PBE0 predicts that ordered In0.25Ga0.75P [Pm] (P = 1.5 GPa) has a volume of 21.2 Å^3/atom.

PET-MAD-S 1.6 (machine-learned potential) gives PdV2SrS8 [P-3] a volume of 21.7 Å^3/atom.

WC gives Ti4O [Pm-3m] a volume of 14.0 Å^3/atom.

r2SCAN gives TaNb2Au6In3 [Cmmm] a volume of 18.5 Å^3/atom.

LDA predicts that Si2CGe [P3m1] has a volume of 14.7 Å^3/atom.

PBEsol+D3 predicts that LuBaO6Br [P312] (P = 9 GPa) has a volume of 14.1 Å^3/atom.

SevenNet-l3i5+D3(BJ) (machine-learned potential) gives NbOBr2 (niobium oxide dibromide) [C2] a volume of 22.8 Å^3/atom.

mBEEF gives ZnCd5 [P-6m2] (remark: doubtful: it relaxed to a cell whose proportions differ from the given one's by over 8%) a volume of 21.5 Å^3/atom.

PET-OMAD-S (machine-learned potential) predicts that CuLaO3 [R-3c] (under biaxial strain of -1.5% in the (10-10) plane) has a volume of 11.5 Å^3/atom. In experiments on unstrained CuLaO3 (R-3c), the volume is 11.54 Å³/atom (diffraction).

PET-MAD-S 1.6+D3(BJ) (machine-learned potential) predicts that ordered Ba0.5Sr0.25Ca0.25O [P2/m] has a volume of 18.1 Å^3/atom.

LDA gives ordered In0.75Ga0.25P0.75As0.25 [Amm2] (under biaxial strain of +2% in the (001) plane) a volume of 24.6 Å^3/atom.

PBEsol predicts that c-boron arsenide has a volume of 13.7 Å^3/atom. As measured, it has a volume of 13.63 Å³/atom (diffraction).

PBEsol predicts that SnPb5S5Se [P3m1] (under biaxial strain of +3.6% in the (0001) plane) has a volume of 26.5 Å^3/atom.

PET-OMAD-S (machine-learned potential) gives Re9C2N [P-62m] a volume of 12.2 Å^3/atom.

HSE06 gives Ra2NaO6Br [Fm-3m] a volume of 14.5 Å^3/atom.

HSE06 gives Ni2In3 [P-3m1] (+2% biaxial strain in the (11-20) plane) a volume of 18.0 Å^3/atom. Experimentally, unstrained Ni2In3 (P-3m1) has a volume of 17.65 Å³/atom (diffraction).

Stillinger-Weber (force field) predicts that Cd4Hg3S6Se [R3m] (at 4 GPa) has a volume of 23.9 Å^3/atom.

SevenNet-0 (machine-learned potential) predicts that Tl2Se (thallium(I) selenide) [P-3m1] (remark: doubtful: it relaxed to a cell whose proportions differ from the given one's by over 8%) has a volume of 37.1 Å^3/atom.

vdW-DF-cx gives Li3N [Pm-3m] (+1% uniaxial strain along [001]) a volume of 15.1 Å^3/atom. Measurements on unstrained Li3N (P6/mmm) find a volume of 11.36 Å³/atom (diffraction).

PET-OMAD-S (machine-learned potential) gives Ga2B4N3P3 [C222] a volume of 10.4 Å^3/atom.

PBEsol predicts that In3PdIr2 [P4/mmm] has a volume of 16.7 Å^3/atom.

PET-OMat-S (machine-learned potential) gives Cd2PbTe3 [Cc] (remark: doubtful: it relaxed to a cell whose proportions differ from the given one's by over 8%) a volume of 40.1 Å^3/atom.

r2SCAN+D3(BJ)-ATM predicts that Sc2C (discandium carbide) [P-3m1] (under biaxial strain of -0.5% in the (0001) plane) has a volume of 17.6 Å^3/atom.

PBEsol gives LiNa2N9 [C2/m] a volume of 13.0 Å^3/atom.